At the PBEsol level, La2Ta2O5Se2 (No. 139) shows a mean atomic volume of 17.3 Å³/atom. At the r2SCAN level, RaWF6 (R-3m) shows a mean atomic volume of 15.7 Å³/atom. According to PET-OMat-S (machine-learned potential), Y3Sc3P2As3Sb (No. 8) has a mean atomic volume of 22.9 Å³/atom. According to SevenNet-0 (machine-learned potential), Pt6AlIn (Fm-3m) has a mean atomic volume of 15.9 Å³/atom. At the EAM (force field) level, Mg6CoNiAu4 (No. 139) (remark: doubtful: it relaxed to a cell whose proportions differ from the given one's by over 8%) shows a mean atomic volume of 18.3 Å³/atom. According to SevenNet-0 (machine-learned potential), Fe2S3 (No. 167) (remark: doubtful: it relaxed to a cell whose proportions differ from the given one's by over 8%) has a mean atomic volume of 14.1 Å³/atom. According to SevenNet-0 (machine-learned potential), elpasolite Cs2NaYCl6 has a mean atomic volume of 32.5 Å³/atom. In experiments on Cs2NaYCl6 (Fm-3m), the volume is 30.97 Å³/atom (diffraction). According to EAM (force field), Au3AgCu2 (No. 123) has a mean atomic volume of 15.2 Å³/atom. At the r2SCAN level, ScWO4 (Cmmm) shows a mean atomic volume of 11.6 Å³/atom. At the r2SCAN level, Pt3Te8 (No. 148) shows a mean atomic volume of 26.1 Å³/atom. At the HSE06 level, Hg6SeSTe4 (No. 8) shows a mean atomic volume of 32.7 Å³/atom. According to PBEsol, MnNi4Ge (No. 12) has a mean atomic volume of 11.0 Å³/atom.